Ba₂Nb₂O₇ in Cmcm, #63 by r2SCANh (remark: without LO-TO splitting) => highest optical phonon frequency at Γ 884 cm⁻¹
yttrium pyrogermanate in P4₁2₁2, #92 by DFT (r2SCAN) (remark: without LO-TO splitting) => highest optical phonon frequency at Γ 874 cm⁻¹
rutile germania by hybrid DFT (HSE06) (remark: without LO-TO splitting) => highest optical phonon frequency at Γ 866 cm⁻¹ [measured: highest zone-centre phonon 873 cm⁻¹ (rutile-type, 300 K, micro-Raman spectroscopy)]
La₃In₅O₁₂ in Ia3̄d, #230 by r2SCANh (remark: without LO-TO splitting) => highest optical phonon frequency at Γ 669 cm⁻¹
rubidium tetratitanate in C2/m, #12 by r2SCANh (remark: without LO-TO splitting) => highest optical phonon frequency at Γ 935 cm⁻¹
Gd₃InO₆ in R3̄, #148 by r2SCAN+rVV10 (remark: without LO-TO splitting) => highest optical phonon frequency at Γ 600 cm⁻¹
CuZn2AlTe4 in I-42m by r2SCANh (remark: without LO-TO splitting) => highest optical phonon frequency at Γ 309 cm⁻¹
MgAl₂SnAs₄ in I4̄2m, #121 by HSEsol (remark: without LO-TO splitting) => highest optical phonon frequency at Γ 361 cm⁻¹
Ba₃BP₃O₁₂ in Ibca, #73 by PBE0 (remark: without LO-TO splitting) => highest optical phonon frequency at Γ 1187 cm⁻¹
monoclinic yttria in C2/m, #12 by PBE0 (remark: without LO-TO splitting) => highest optical phonon frequency at Γ 617 cm⁻¹ [measured: Y2O3 (Ia-3): highest zone-centre phonon 592 cm⁻¹ (powder, Raman)]
CuBSeS in Cc, #9 by r2SCANh (remark: without LO-TO splitting) => highest optical phonon frequency at Γ 648 cm⁻¹
Sr₂HfO₄ in P4₂/ncm, #138 by PBE0 (remark: without LO-TO splitting) => highest optical phonon frequency at Γ 820 cm⁻¹